Within r2SCAN meta-GGA, LaB3O6 (space group P21/c) is found to have an average volume per atom of 9.1 Å3/atom. In the lab, LaB3O6 (C2/c) shows a volume of 10.53 Å³/atom (diffraction).